Calculations on RbMgH2F (P4/mmm) (+2.25% strain applied along the [110] axis) with r2SCAN yield a ⟨ε⊥⟩ of -0.251 %.
Calculations on S (Cmme) (at 1 GPa) with rVV10 (remark: without LO-TO splitting) yield a highest optical phonon frequency at Γ of 704 cm^-1. Experimentally, S (orthorhombic S8, Fddd) at ambient pressure has a highest zone-centre phonon of 470 cm⁻¹ (powder, Raman).